We ran DFT-PBEsol on PtZrSi$_{2}$ [Pmn2$_{1}$] (-1.5% isotropic strain within the (001) plane) and found that its a-axis lattice constant is 4.003 Å, its b is 5.664 Å, its c lattice constant is 5.380 Å, its ρ is 9.324 g cm⁻³, its average distance from each atom to its closest neighbor is 2.545 Å and its shortest Zr–X distance (X in the first shell) is 2.732 Å.

We ran DFT-PBEsol on LuYAg6 [R-3m] and found that its a-axis lattice constant is 4.766 Å, its c lattice constant is 23.40 Å, its ρ is 9.861 g cm⁻³ and its average distance from each atom to its closest neighbor is 2.898 Å.

When ZrAl$_{2}$MgO$_{6}$ [R32] (at p = 6 GPa) is calculated with DFT-PBE, the a-axis lattice constant is 5.106 Å, the c lattice constant is 12.47 Å, the ρ is 4.697 g cm⁻³, the average distance from each atom to its closest neighbor is 1.906 Å, the shortest O–X distance (X in the first shell) is 1.871 Å and the largest O–ligand distance in the first coordination shell is 2.010 Å.

We ran DFT-PBE on MnNdNa$_{2}$P$_{2}$ [C2/c] and found that its a-axis lattice constant is 14.98 Å, its b is 6.186 Å, its c lattice constant is 13.76 Å and its angle β between the conventional lattice vectors a and c is 117.3 deg.

We ran DFT (LDA) on LiVS2 [P-3m1] and found that its a-axis lattice constant is 3.239 Å, its c lattice constant is 6.102 Å, its ρ is 3.655 g cm⁻³ and its average distance from each atom to its closest neighbor is 2.381 Å. Measurements on it find a = 3.38, c = 6.138 Å.

When NiPS$_{3}$ (nickel thiophosphate) [C2/m] (+2% axial strain in the [100] direction) is calculated with PBE+D3(BJ) (remark: not the ground state), the a-axis lattice constant is 5.878 Å, the b is 9.920 Å, the c lattice constant is 6.449 Å, the ρ is 3.453 g cm⁻³, the average distance from each atom to its closest neighbor is 2.122 Å and the shortest S–X distance (X in the first shell) is 2.048 Å. Measurements on NiPS3 (monoclinic layered, C2/m) find a = 5.816, b = 10.074, c = 6.621 Å (single crystal, 293 K, single-crystal XRD, on the paper's own axes).

We ran DFT-r2SCAN on ordered Zr$_{0.5}$Ti$_{0.5}$Nb$_{2}$N$_{3}$ [C2] and found that its a-axis lattice constant is 5.490 Å, its b is 9.207 Å, its c lattice constant is 5.382 Å, its ρ is 7.630 g cm⁻³, its average distance from each atom to its closest neighbor is 2.158 Å and its angle β between the conventional lattice vectors a and c is 107.9 deg.

We ran DFT-r2SCAN on tetragonal VHfZrNbO8 [I-4] (under 1.5 GPa) and found that its a-axis lattice constant is 4.988 Å, its c lattice constant is 10.33 Å, its ρ is 6.997 g cm⁻³, its average distance from each atom to its closest neighbor is 1.951 Å, its shortest O–X distance (X in the first shell) is 1.889 Å and its largest O–ligand distance in the first coordination shell is 2.267 Å.

When MoN [P63/mmc] is calculated with DFT-PBEsol, the a-axis lattice constant is 2.831 Å, the c lattice constant is 11.30 Å, the ρ is 9.308 g cm⁻³ and the average distance from each atom to its closest neighbor is 2.146 Å. In the lab, MoN (hexagonal) shows a density of 9.18 g/cm³ (theoretical density).

We ran DFT-PBEsol on GeSi$_{5}$C$_{5}$Sn [Pm] and found that its a-axis lattice constant is 5.747 Å, its b is 3.141 Å, its c lattice constant is 8.252 Å, its ρ is 4.368 g cm⁻³, its average distance from each atom to its closest neighbor is 1.956 Å and its angle β between the conventional lattice vectors a and c is 91.22 deg.

We ran DFT-PBEsol on ordered Hf$_{0.25}$Zr$_{0.5}$Ti$_{0.25}$O$_{2}$ [C222] (+2.4% isotropic strain within the (001) plane) and found that its a-axis lattice constant is 5.690 Å, its b is 10.64 Å, its c lattice constant is 5.398 Å, its ρ is 5.457 g cm⁻³, its average distance from each atom to its closest neighbor is 2.012 Å and its shortest O–X distance (X in the first shell) is 1.962 Å.

We ran DFT-PBEsol on perovskite-type rubidium niobate [Amm2] (-1.5% isotropic strain within the (001) plane) and found that its a-axis lattice constant is 3.925 Å, its b is 5.706 Å, its c lattice constant is 5.875 Å, its ρ is 5.714 g cm⁻³, its average distance from each atom to its closest neighbor is 2.076 Å and its shortest O–X distance (X in the first shell) is 1.867 Å. Measurements on RbNbO3 (orthorhombic perovskite, Amm2) find a = 3.994, b = 5.822, c = 5.865 Å (single crystal, 293 K, single-crystal XRD, on the paper's own axes).

We ran DFT-PBE on ordered Hf$_{0.25}$Zr$_{0.25}$Ti$_{0.5}$W$_{2}$ [P3m1] (-1.2% isotropic strain within the (0001) plane) and found that its a-axis lattice constant is 5.318 Å, its c lattice constant is 8.709 Å, its ρ is 14.29 g cm⁻³, its average distance from each atom to its closest neighbor is 2.778 Å, its shortest Hf–X distance (X in the first shell) is 3.119 Å and its largest Hf–ligand distance in the first coordination shell is 3.304 Å.

When PdNi3 [Pmmm] is calculated with DFT-PBE, the a-axis lattice constant is 2.619 Å, the b is 3.539 Å, the c lattice constant is 5.227 Å, the ρ is 9.684 g cm⁻³ and the average distance from each atom to its closest neighbor is 2.495 Å.

We ran DFT-PBEsol on Pt$_{7}$Si$_{4}$ [Imm2] (+0.5% isotropic strain within the (100) plane) and found that its a-axis lattice constant is 3.697 Å, its b is 12.05 Å, its c lattice constant is 7.161 Å, its ρ is 15.38 g cm⁻³, its average distance from each atom to its closest neighbor is 2.421 Å and its shortest Pt–X distance (X in the first shell) is 2.356 Å.

We ran DFT-PBEsol on Al$_{2}$Cr$_{3}$TiC$_{2}$ [P3m1] (+2% axial strain in the [11$\bar{2}$0] direction) and found that its a-axis lattice constant is 2.874 Å, its c lattice constant is 12.75 Å, its ρ is 5.073 g cm⁻³, its average distance from each atom to its closest neighbor is 2.132 Å, its shortest C–X distance (X in the first shell) is 1.940 Å and its largest C–ligand distance in the first coordination shell is 2.069 Å.